Computed values

1. Pt3Ag3SnSb in Pmm2: DFT (PBEsol) calculated band gap 0.00 eV
2. rock-salt TlBr in Fm-3m, +1.2% strain applied along the [001] axis: DFT (PBEsol) calculated band gap 1.87 eV; vs measured: unstrained TlBr (Pm-3m): band gap = 2.68 eV
3. Ga7N2P3As2 in Cm: PBEsol0 calculated band gap 1.93 eV
4. CdFeSe2 in Cm, under +4.5% shear between [001] and [010]: DFT (PBEsol) calculated band gap 0.00 eV